Computed values

With DFT-LDA, we obtain for Te (No. 221) (-1% biaxial strain in the (001) plane) an atomic volume of 30.5 Å³ per atom. Experimentally, unstrained Te (P3121) has a volume of 34.00 Å³/atom (diffraction).